{"formula": "Ca3 Mn2 O7", "sg": "Cmcm, No. 63", "case": "-2.4% isotropic strain within the (001) plane", "measured": "unstrained Ca3 Mn2 O7 (Cmcm): volume 11.21 Å³/atom (diffraction)", "xc": "PBEsol", "mean atomic volume [Å³/atom]": 10.6}
{"formula": "La1 O3 Y1", "sg": "C2/m, No. 12", "case": "-2% isotropic strain within the (001) plane", "xc": "SevenNet-0 (machine-learned potential)", "mean atomic volume [Å³/atom]": 14.9}
{"formula": "H2 K1 O3 P1 S1", "sg": "Cm, No. 8", "measured": "volume 14.40 Å³/atom (293 K, diffraction)", "xc": "PBE", "mean atomic volume [Å³/atom]": 15.2}
{"formula": "γ-GaSe", "sg": "R3m, No. 160", "case": "+0.75% isotropic strain within the (0001) plane", "measured": "unstrained GaSe (P63/mmc): volume 24.13 Å³/atom (diffraction)", "xc": "MACE-MPA-0+D3(BJ) (machine-learned potential)", "mean atomic volume [Å³/atom]": 24.8}
{"formula": "Co1 Mg1 O2", "sg": "Cm, No. 8", "case": "-0.5% isotropic strain within the (100) plane", "xc": "MACE-MPA-0 (machine-learned potential)", "mean atomic volume [Å³/atom]": 12.2}
{"formula": "ordered In0.5Al0.5N", "sg": "P3m1, No. 156", "xc": "PBE+D3", "mean atomic volume [Å³/atom]": 13.0}
{"formula": "Pt2SSe3", "sg": "P21/m", "xc": "PBE+D3(BJ)", "mean atomic volume [Å³/atom]": 19.3}
{"formula": "HfTiZr2S8", "sg": "C2/m", "xc": "MACE-MPA-0 (machine-learned potential)", "mean atomic volume [Å³/atom]": 23.0}
{"formula": "zinc-blende GaN", "case": "+1.6% [001] uniaxial strain", "measured": "unstrained GaN (P63mc): volume 11.52 Å³/atom (diffraction)", "xc": "Tersoff (force field)", "mean atomic volume [Å³/atom]": 11.4}
{"formula": "Ag4 Cd2 In1 Pd1", "sg": "R-3m, No. 166", "case": "pressurized to 4.5 GPa", "xc": "PET-OMat-S (machine-learned potential)", "mean atomic volume [Å³/atom]": 18.0}
{"formula": "K3 Ni1 Si4", "sg": "Pmmn, No. 59", "xc": "PBE", "mean atomic volume [Å³/atom]": 28.1}
{"formula": "NiSi2", "sg": "Fm-3m", "case": "at 6 GPa", "measured": "NiSi2 (Fm-3m) at ambient pressure: volume 13.17 Å³/atom (diffraction)", "xc": "SevenNet-0 (machine-learned potential)", "mean atomic volume [Å³/atom]": 12.9}
{"formula": "LiTaO3", "sg": "Cmcm", "measured": "LiTaO3 (R3c): volume 10.56 Å³/atom (diffraction)", "xc": "PBE", "mean atomic volume [Å³/atom]": 14.4}
{"formula": "La1 N1 O2 Ti1", "sg": "Pmma, No. 51", "xc": "PBE", "mean atomic volume [Å³/atom]": 12.5}
{"formula": "ordered MnS0.5Se0.5", "sg": "P4mm, No. 99", "case": "+1.5% isotropic strain within the (001) plane", "xc": "rVV10", "mean atomic volume [Å³/atom]": 21.2}
{"formula": "ordered W0.25Mo0.75S2", "sg": "Imm2, No. 44", "case": "-0.8% isotropic strain within the (010) plane", "xc": "PBE+D3(BJ)", "mean atomic volume [Å³/atom]": 17.1}
{"formula": "Co1 Mo1 Ni1 Si3", "sg": "R3m, No. 160", "case": "-0.8% isotropic strain within the (0001) plane", "xc": "PET-OMAD-S (machine-learned potential)", "mean atomic volume [Å³/atom]": 13.2}
{"formula": "ordered Zr0.25Ti1.75N", "sg": "Cm, No. 8", "xc": "PW91", "mean atomic volume [Å³/atom]": 13.0}
{"formula": "ordered Ga0.6Al0.4As", "sg": "Imm2, No. 44", "xc": "PBEsol", "mean atomic volume [Å³/atom]": 22.8}
{"formula": "RbNaPb2Cl6", "sg": "P4/mmm", "case": "at 3 GPa", "xc": "PBE+D3", "mean atomic volume [Å³/atom]": 32.5}
{"formula": "NiSi", "sg": "P63/mmc", "measured": "NiSi (Pnma): volume 12.10 Å³/atom (diffraction)", "xc": "PET-OMat-S (machine-learned potential)", "mean atomic volume [Å³/atom]": 15.3}
{"formula": "Lu1 O3 Y1", "sg": "P3m1, No. 156", "xc": "PBEsol", "mean atomic volume [Å³/atom]": 12.8}
{"formula": "fluorite CaF2", "measured": "volume 13.50 Å³/atom (100 K, diffraction)", "xc": "PBE", "mean atomic volume [Å³/atom]": 14.0}
{"formula": "Cr1 O3 V1", "sg": "R3c, No. 161", "case": "+1% isotropic strain within the (0001) plane", "xc": "PET-OMat-S (machine-learned potential)", "mean atomic volume [Å³/atom]": 10.6}